Simulation summary

According to optB88-vdW, SnMoSe<sub>4</sub> (P-6m2, no. 187) has an E<sub>f</sub> of -0.27 eV per atom. According to PBE, YbMg2Bi2 (P-3m1) (+1.2% biaxial strain in the (0001) plane) (remark: 4f levels left out) has a ΔE vs. the undeformed cell of 2.127 meV per atom and an avg. in-plane stress (+ = tension) of 0.936 GPa. According to PBE, Mg<sub>2</sub>SnSiO<sub>6</sub> (R3, no. 146) has a C33 of 252.6 GPa, a C44 of 73.02 GPa, a Poisson's ratio from the Hill-averaged bulk and shear moduli of 0.259, a polycrystalline longitudinal sound velocity of 7.679 km/s, an aggregate shear-wave velocity V<sub>S</sub> of 4.383 km/s and a Debye temperature (elastic) of 666.7 K. At the r²SCANh level, B2 RbBr shows a computed band gap E<sub>g</sub> of 5.62 eV. Experiment gives RbBr (rock salt, Fm-3m) a band gap of 7.2 eV (mostly low-temperature values). According to PBEsol, Fe<sub>3</sub>Si (Fm-3m, no. 225) has a Fermi-surface average of v<sub>F</sub> of 2.210 10⁵ m/s, a largest atomic spin magnetic moment of 2.451 Bohr magnetons, an intraband plasma frequency ω<sub>p</sub> (isotropic average) of 3.877 eV and a ρ × λ (directional average) of 9.652 10⁻¹⁶ Ω m². Experiment gives Fe3Si (Fm-3m) an ordered moment of 2.4 μB (for Fe). According to GFN1-xTB (tight binding), NbMoS<sub>4</sub> (Pm, no. 6) has a density of states within about 0.2 eV of the Fermi energy of 0.786 states/eV per atom. According to r²SCAN, Na2NiF4 (Pbam) has a net magnetization of 0.29 μB per atom. At the PBE+SOC level, a 2D sheet of SnSSe (biaxial in-plane strain ε = +6%) (remark: doubtful) shows a hole effective mass m<sub>h</sub>* harmonically averaged over directions of 1.960 m_e.